According to r2SCAN, Ti4ON3 in Pm-3m has a bulk modulus K of 284 GPa.
At the r2SCAN, from the optical spectrum level, Hf4AlN3 in P6_3/mmc shows a plasma frequency of the conduction electrons of 2.98 eV.
At the Boltzmann equation in the hybrid HSE06 level, Mo2WO6 in P4_2/mnm (remark: without scattering by spins) shows a highest-to-lowest directional ratio of lattice thermal conductivity κ_l at room temperature obtained by solving the BTE with HSE06 of 1.46, a smallest principal value of the lattice thermal conductivity tensor at room temperature (HSE06) of 5.96 W/(m K) and an average κ_L at room temperature (HSE06, BTE) of 7.78 W/(m K).
At the r2SCAN+rVV10 level, MoTa3S8 in Cm shows a net magnetization of 0.00 μB/atom.
According to r2SCAN, ordered In0.2Ga0.8 in Imma has a net magnetization of 0.00 μB/atom.
According to r2SCAN, RhMnSb6 in C2/m has a formation energy from the elements of -0.24 eV per atom.
At the r2SCAN level, the (011) surface of InTe2 in Cmcm shows a work function φ of 5.25 eV.
At the strained cells' levels (r2SCAN, without spin-orbit coupling) level, SrCu2GeSe4 in Ama2 shows a conduction-band deformation potential of 1.6 eV.
At the r2SCAN level, TiVN in P4/nmm shows a r2SCAN Fermi-surface spread of the superconducting gap Δ_k, including any spin-orbit correction of 414 %, a London magnetic penetration depth of the defect-free crystal (r2SCAN plus any SOC correction) of 47 nm, a ξ_clean (r²SCAN, incl. spin-orbit coupling correction, if any) of 4861 nm, a product λ⟨ω²⟩ of EPC constant and mean square phonon frequency in r2SCAN, with any SOC correction of 566 meV² and an α²F-weighted log-average phonon energy from r2SCAN, including any correction for SOC of 33.6 meV.
At the r2SCANh level, Al4Ga2O9 in C2/m shows a mean atomic volume of 9.6 Å^3/atom.
According to r2SCAN, InPdMg2 in F-43m has a mean atomic volume of 18.2 Å^3/atom.
According to r2SCAN, In3Sc2 in P4/m has a root-mean-square band velocity at E_F of 3.69 10⁵ m/s, an a-axis plasma energy ħω_p of 3.10 eV, a plasma frequency along the b axis of 3.10 eV and a plasma energy along the c direction of 3.44 eV.
When AlZrCo2 (Fm-3m) is measured, the saturation moment per atom is 0.15 μB (L2_1). According to r2SCAN, Heusler AlZrCo2 has a largest atomic magnetic moment of 1.27 μ_B, a J_s of 0.00 T, an abs((N_↑ − N_↓)/(N_↑ + N_↓)) at E_F of 0.00 % and an energy change from FM to the most stable non-FM ordering of -56 meV per magnetic atom.
At the r2SCAN+rVV10 level, the (001) surface of CuHg2GaTe4 in I-42m shows an ionisation energy of 4.86 eV.
According to r2SCAN+U, VZnMg14O16 in P4/mmm has a net magnetization of 0.00 μB/atom.
According to r2SCAN+rVV10, MgK2GeTe4 in I-42m has a crystal density of 4.37 g/cm³, a decomposition energy (negative if stable) of -28 meV/atom and a crystal binding energy relative to isolated atoms of 3.07 eV per atom.
At the HSE06 level, MnLaSbO6 in P312 shows a computed E_g (direct) of 4.41 eV.
Experimentally, LiSbO3 (Pnna) has a volume of 10.78 Å³/atom (diffraction). At the HSE06 level, lithium antimonate (LiSbO3) in R3c shows a mean atomic volume of 10.2 Å^3/atom.
According to r2SCAN+rVV10, the (012) surface of Al8SiO14 in Pmc2_1 (remark: may be polar) has a surface energy γ of 1.73 J m-2.
According to r2SCAN, the (103) surface of Sn2Mg5Sr in Immm has a surface energy γ of 0.61 J m-2.
According to r2SCAN, PtGeTe in P2_13 has a r2SCAN-BTE κ_l ∥ a at room temperature of 14.55 W/(m K), a b-axis lattice thermal conductivity at room temperature from the Boltzmann transport equation with r2SCAN of 14.55 W/(m K), a lattice thermal conductivity along the c axis at room temperature (BTE, r2SCAN) of 14.55 W/(m K), a thermal-conductivity-weighted median phonon mean free path at room temperature from r2SCAN BTE calculations of 100.5 nm, a κ_L (avg., isotopically pure, 300 K, r2SCAN-BTE) of 14.93 W/(m K) and a proportion of heat-carrying phonon scattering due to four-phonon interactions in an r2SCAN BTE calculation at room temperature of 2.7 %.
According to r2SCAN, the (10-1) surface of Lu3CO2 in C2/c has a surface energy γ of 1.31 J m-2.
At the r2SCAN level, HfLiSe2 in P-3m1 shows a computed E_g of 0.00 eV.
At the r2SCAN level, ReAl in P4/nmm shows a shear modulus G of 161 GPa and an elastic modulus of 394 GPa.